Ag2SeO4 (space group Fddd) by MACE-MPA-0 (machine-learned potential) → volume 15.8 Å³/atom; vs lab value: volume = 14.60 Å³/atom (diffraction)
Au2TeSe (space group Cmc21) by DFT-PBEsol → theoretical band gap 0.00 eV
LiYPtSn (space group F-43m) by DFT (LDA) → theoretical band gap 0.83 eV
H6O2ICl (space group R3m), under biaxial strain of -3% in the (0001) plane, other dimensions fixed by optB88-vdW (remark: doubtful: it relaxed to a cell whose proportions differ from the given one's by over 8%) → energy relative to the unstrained cell 5.064 meV/atom, mean in-plane stress, positive in tension -2.200 GPa